DFT results

formula; symmetry; system; theory; remark; result; experiment
orthorhombic W₂Al₃; Fmmm; -; DFT (PBE); -; V/N 16 Å3/atom; -
rhombohedral Co₃GaSnS₂; R-3m; -; PET-OMat-S (machine-learned potential); -; formation enthalpy -0.4 eV atom⁻¹; -
LiZnN; F-43m; -; HSE06@PBE; -; computed min. direct gap 1.923 eV; band gap 1.91 eV (at an unstated temperature)
α-Si₃N₄; -; under biaxial strain of -0.5% in the (0001) plane; HSE06@PBE; -; computed band gap E_g 6.2 eV; unstrained Si3N4 (P31c): optical gap 5.6 eV (powder, diffuse reflectance edge)
monoclinic Pt₂NiPdGe₂Si₂; Pm; [100], [001] shear strain component = +2.25%; DFT (PBEsol); -; "density of states within about 0.2 eV of the Fermi energy 0.294 states/eV per atom; strain-induced change in total energy 2.378 meV atom⁻¹; shear stress σ_s 2.285 GPa"; -
tetragonal Mn₂As; P4/nmm; [110] axis strained uniaxially by +2.4%; DFT-LDA; -; net spin moment 1.7 μ_B/atom; -
WReS4; P-6m2; at 4.5 GPa; LDA (VWN); -; "density of states within about 0.2 eV of the Fermi energy 0.516 states/eV per atom; maximum local spin moment 0.000 μB"; -
PbSnSTe; R3m; +2.4% biaxial strain in the (0001) plane; DFT (PBEsol); -; ε_zz (z normal to the (0001) plane) -2.674 %; -
SnReS4; P2/m; -; rev-vdW-DF2; -; density of states within about 0.2 eV of the Fermi energy 0.626 states/eV per atom; -
tetragonal CsBrF; I4/mmm; under biaxial strain of -1.5% in the (001) plane; DFT (PBE); -; V/N 30 Å3/atom; -
monoclinic Y₆ScAlN₈; C2/m; -; DFT (r2SCAN); doubtful: it includes the strain energy of another functional's geometry; formation enthalpy -1.9 eV atom⁻¹; -
InAl3As4; P-43m; +1.5% uniaxial strain along [001]; GW (G₀W₀@PBE); -; computed min. direct gap 1.793 eV; -
tetragonal Mg₂Co₃Pt₃C₂; P-4m2; -; LAK; -; net spin moment 0.5 μ_B/atom; -
HfSeTe; -; two-dimensional (2D) nanosheet, strained +3% along both in-plane axes; MACE-MPA-0 (machine-learned potential); -; "strain-induced change in total energy 15.00 meV atom⁻¹; mean in-plane 2D stress (positive = tensile) 1.743 N/m"; -
rhombohedral Li₂TaNbSe₆; R3; -; DFT (PBE); -; hole conductivity effective mass (directional harmonic mean) 0.446 mₑ; -
rhombohedral HfWCSi; R3m; -; PET-OMat-S (machine-learned potential); -; softest optical mode frequency at q = 0 (negative if unstable) 115.7 cm-1; -
orthorhombic Ru₅Ga₃; Cmmm; -; MACE-MPA-0 (machine-learned potential); -; formation enthalpy -0.1 eV atom⁻¹; -
orthorhombic GePb₃C₃Sn; Pmm2; -; DFT (r2SCAN); -; V/N 21 Å3/atom; -
C11b FeAl₂; -; -; DFT (PBEsol); -; V/N 12 Å3/atom; -
monoclinic SnGe; C2/m; under biaxial strain of +4.5% in the (010) plane; DFT (PBEsol); -; V/N 23 Å3/atom; -
TiSe2O6; P21/c; +3% biaxial strain in the (100) plane, other dimensions held; SevenNet-0 (machine-learned potential); without LO-TO splitting; highest-frequency Γ mode without LO–TO splitting 841 cm-1; -
trigonal Hf₅S₂Se₈; P-3m1; -; optB88-vdW; -; formation enthalpy -1.5 eV atom⁻¹; -
orthorhombic PbCuOS; Pmmm; -; DFT (PBEsol); -; V/N 17 Å3/atom; -
orthorhombic Ag₂NiGeO₄; Pmm2; -; PBE+U; -; net spin moment 0.2 μ_B/atom; -
rhombohedral Tl₆TeO₆; R-3; uniaxially strained by +2.25% along [1-100], zero transverse strain; HSE06@PBE; -; computed band gap E_g 2.4 eV; -
orthorhombic Hf₄CN₃; Pmmm; -; rSCAN; -; density of states within about 0.2 eV of the Fermi energy 0.274 states/eV per atom; -
orthorhombic Mn₂FeCo; Pmmm; -; DFT (PBE); -; "density of states within about 0.2 eV of the Fermi energy 1.258 states/eV per atom; average band velocity magnitude at E_F 2.254 10⁵ m/s; near-E_F spin polarization 43.06 %; maximum local spin moment 2.261 μB"; -
monoclinic MgZnO₂; C2/m; -; DFT (PBEsol); -; d_min(Zn–any atom) 2.119 angstrom; -
trigonal GaBNP; P3m1; -; PBE+D3(BJ); -; V/N 14 Å3/atom; -
tetragonal Rb₂NaBiCl₆; P4/mmm; -; PET-MAD-S 1.6 (machine-learned potential); -; V/N 32 Å3/atom; -
hexagonal Zn₂In₂O₅; P6₃/mmc; under biaxial strain of +1% in the (0001) plane; DFT (PBEsol); -; V/N 13 Å3/atom; -
orthorhombic Ta₂VC₃; Immm; -; PET-MAD-S 1.6 (machine-learned potential); -; V/N 10 Å3/atom; -